compound, space group, system, method, remark, calculated smallest valence-to-conduction band gap at the same k-point [eV], experimental value
ZnTe, P63mc, -, r²SCANh, -, 2.531, ZnTe (F-43m): band gap 2.26 eV (298 K)
Ga2ScBN4, P3m1, -, hybrid DFT (HSE06), -, 3.633, -
HfGeSi4N8, Pm, uniaxially strained by +2.25% along [010], DFT-PBEsol, -, 2.881, -
α-Li2O, -, -, WC, -, 5.277, -
ZrO2, P42/nmc, uniaxially strained by +0.5% along [110], PBE0@PBE, -, 6.840, "ZrO2 (tetragonal, P42/nmc): smallest direct gap 5.87 eV (film, nanostructure, 5 nm layers in Al2O3 nanolaminate, Al2O3 absorption subtracted, optical transmission and reflection)"
WMoS4, P-6m2, +1.2% biaxial strain in the (0001) plane, LDA (VWN), -, 1.417, "unstrained WMoS4 (alloy, P63/mmc): smallest direct gap 1.92 eV (80 K, reflectance)"
Ge5Si3, P3m1, uniaxially strained by -1% along [11-20], DFT-PBE, -, 0.313, -
CdZn3S4, P3m1, -, GLLB-SC, -, 2.805, "Cd0.25Zn0.75S (alloy, P63mc): band gap 3.2 eV (film, optical absorption)"
Zn3S2Te, P3m1, -, optB88-vdW, -, 0.259, -
MgPbSeTe, P3m1, pressurized to 1.5 GPa, hybrid DFT (HSE06), -, 1.802, -
BaTe, Fm-3m, on the lattice of BaSe, WC+SOC, -, 1.134, -
Ga5InP3As3, Cm, -, DFT (r2SCAN), -, 1.110, -
ferruccite (NaBF4), -, -, HSE06@PBE, -, 10.58, -
K3GaTe3, P21/c, -, DFT (r2SCAN), -, 2.018, -
Ga3In2AlN6, Cm, uniaxially strained by +1.5% along [100], DFT (LDA), -, 1.138, -
SnSi5, P3m1, +3.6% shear deformation between [0001] and [11-20], DFT (r2SCAN), doubtful: the gap is so narrow that the bands may be crossed or inverted, 0.680, -